First-principles data

HSE06 gives orthorhombic SnZnCSe (I212121, No. 24) (+1.5% uniaxial deformation along [010]) a theoretical smallest direct gap of 0.839 eV.
PBEsol predicts that ferroelectric orthorhombic ZrO2 (biaxial ε∥ = -2%, (001) plane) has a theoretical smallest direct gap of 3.826 eV. Measurements on unstrained ZrO2 (monoclinic, P21/c) find a smallest direct gap of 5.3 eV (electron energy loss spectroscopy).
r2SCAN predicts that rhodochrosite (MnCO3) (R-3c) has a theoretical smallest direct gap of 3.443 eV.
HSE06 gives brookite (TiO2) a theoretical smallest direct gap of 3.836 eV. In experiments on it, the band gap is 3.0 eV (brookite).
HSE06@PBE gives orthorhombic Zn2CdO3 (Imm2, No. 44) (biaxial ε∥ = +0.75%, (001) plane) a theoretical smallest direct gap of 1.726 eV.
AM05 gives rhombohedral Al2Sc2YN5 (R3m, No. 160) (biaxial ε∥ = +0.75%, (10-10) plane) a theoretical smallest direct gap of 1.024 eV.
r2SCAN+rVV10 predicts that rhombohedral ScCl3 (R-3, No. 148) ((0001)-plane biaxial strain: +4.5%, cell clamped out of plane) has a theoretical smallest direct gap of 4.220 eV.
revPBE+D3 predicts that monoclinic In2O3 (C2/m, No. 12) has a theoretical smallest direct gap of 0.850 eV. In experiments on In2O3 (Ia-3), the band gap is 2.6 eV.
PBE predicts that GaAlN2 (P-4m2) has a theoretical smallest direct gap of 2.843 eV.
HSEsol gives monoclinic Y2GaBN4 (Pm, No. 6) a theoretical smallest direct gap of 2.900 eV.
GW (G₀W₀@PBE) predicts that orthorhombic ordered Ge0.5Si0.5O2 (Cmmm, No. 65) (biaxial ε∥ = +3%, (001) plane) has a theoretical smallest direct gap of 5.102 eV.
HSE06 predicts that a sheet of GeSb2SeTe3 (uniaxially strained by +0.5% along a shortest lattice vector) has a theoretical smallest direct gap of 0.719 eV.